DFT results

In2Ga2P3As (Amm2), Si substituting for In, 1 in 8 / rVV10 / theoretical widest gap near the Fermi level: 0.428 eV / theoretical gap between filled and empty levels: 0.000 eV
zinc-blende cadmium sulfide, carbon substituting for sulfur, 1 in 16 / r2SCAN / substitution energy: 6.67 eV
Zr₂TiGeO₈ (Cmm2, No. 35), neutral vacant zirconium site (site 2 of 2), 24-atom cell, from the pure elements / HSE06 / formation energy: 17.01 eV
LaCuNiGe₂ (P4/nmm, No. 129), (100) surface plane, 8.4 Å film / vdW-DF2 / work function: 4.21 eV
Li₄NbFe₃O₁₂ (P2, No. 3), cobalt substituting for iron (site 2 of 3), 1 in 6 / HSEsol (remark: not the ground state) / theoretical gap between filled and empty levels: 1.054 eV / net spin moment of the cell: 17 μB / largest spin moment on one atom: 2.714 μB
MgScCu₄ (F-43m, No. 216), neutral vacant magnesium site, 48-atom cell / BEEF-vdW / density of states within about 0.4 eV of the Fermi level: 0.528 states/eV per atom
Y₈As₃PS₃ (R-3m, No. 166), neutral native phosphorus interstitial, 30-atom cell, from the pure elements / HSE06 (remark: doubtful: it includes the strain energy of another functional's geometry) / formation energy: -4.00 eV
HgP₂ (P4₃2₁2, No. 96), (001) surface plane, 4.9 Å film / HISS / ionization potential: 5.29 eV
Hf₅Fe₄Zn (P4/mmm, No. 123) / r2SCAN / lattice constant a: 3.136 Å / lattice constant c: 15.98 Å / density: 12.48 g/cm³ / mean distance to the nearest neighbour: 2.719 Å / shortest distance between two atoms: 2.706 Å
MnAu₁₂Cu₃ (P4/mmm, No. 123), neutral copper on the gold site (site 1 of 5), 32-atom cell / r2SCAN (remark: doubtful) / density of states within about 0.4 eV of the Fermi level: 0.326 states/eV per atom
HfZr₂NbS₈ (C2/m, No. 12), freestanding sheet, 2 layers / MS1 / work function: 5.46 eV
Au5Ag4Al (P4/mmm), (110) surface, 6.2 Å film / PBEsol / density of states within about 0.2 eV of the Fermi level: 0.353 states/eV per atom
VNiGa (P-6m2, No. 187), lead substituting for gallium, 1 in 12 / SevenNet-0 (machine-learned potential) / substitution energy: 2.20 eV
ScIn₂Se₄ (R-3m, No. 166), freestanding sheet, 2 layers / HSE06+D3(BJ) / work function: 3.80 eV
Sr₂RhGa₆ (P-3m1, No. 164) / PET-MAD-S 1.6 (machine-learned potential) / lowest optical phonon at the zone centre (negative if imaginary): 46.79 cm⁻¹
thallium oxychloride (TlOCl) (Pmmn, No. 59), freestanding sheet, 2 layers / r2SCAN+rVV10 / theoretical smallest direct gap: 1.591 eV
SrLaCo (Cmcm, No. 63), (100) surface plane, 5.9 Å film / HSE06 / theoretical band gap: 0.00 eV
HfSn₂S₄Se₂ (C2/m, No. 12) / BEEF-vdW / volume: 26.5 Å³ per atom
Hg2Mo2Ni3Ir (I4mm) / PET-OMat-S (machine-learned potential) / formation energy: 0.11 eV per atom
MgHgSe₂ (Pna2₁, No. 33), (100) surface plane, 14.8 Å film / LDA / theoretical band gap: 1.09 eV
Ca2Ir2GaAl (C2/c) / PBEsol / density of states within about 0.4 eV of the Fermi level: 0.404 states/eV per atom
LaCrCl₅F (I4mm, No. 107) / r2SCAN+rVV10 / formation energy: -2.28 eV per atom
Lu2Si2O7 (P21/c) / PBEsol / volume: 12.4 Å³ per atom [measured: Lu2Si2O7 (C2/m): volume = 12.51 Å³/atom (293 K, diffraction)]
Cd₃Zn₅S₅Se₃ (Cm, No. 8) / HSE06 / theoretical widest gap near the Fermi level: 2.278 eV / theoretical gap between filled and empty levels: 2.278 eV